Within DFT-PBEsol, VRu₇ in Fm-3m is found to have a volume of 13.3 Å³ per atom.
Cd₇S₂Se₂Te₃ in R-3m was studied in DFT-r2SCAN, where its volume equals 24.4 Å³ per atom.
Within PET-OMAD-S (machine-learned potential), Na2Sn3GeTe6 in C2/m is found to have a volume of 29.0 Å³ per atom.
Sr₂BiI in R-3m was studied in CAM-B3LYP, where its volume equals 41.7 Å³ per atom.
CsHgZn₃As₃ in Pmm2 was studied in PET-MAD-S 1.6 (machine-learned potential), where its volume equals 24.7 Å³ per atom.
Mn₁₅Co in Cmmm was studied in DFT-PBEsol (remark: doubtful), where its volume equals 10.5 Å³ per atom.
Within DFT-HSE06, Pd₂Si in P-62m ((11-20) biaxial strain, ε = -3%) is found to have a volume of 13.8 Å³ per atom. Measurements on unstrained Pd2Si (P-62m) find a volume of 13.94 Å³/atom (diffraction).
Within PET-MAD-S 1.6 (machine-learned potential), Nb₂C in P-3m1 is found to have a volume of 14.2 Å³ per atom.
Ca2Ga2O5 in Ima2 (-1% biaxial strain in the (001) plane) was studied in DFT-PBEsol, where its volume equals 11.9 Å³ per atom.
As3SeS2Cl3 in R3 was studied in rVV10, where its volume equals 23.6 Å³ per atom.
Within PET-OMat-S+D3(BJ) (machine-learned potential), NaTaF₆ in Fm-3m ((111) biaxial strain, ε = +3%) is found to have a volume of 18.9 Å³ per atom.
Co₇Ni₂Cu in P3m1 was studied in DFT-PBEsol, where its volume equals 10.4 Å³ per atom.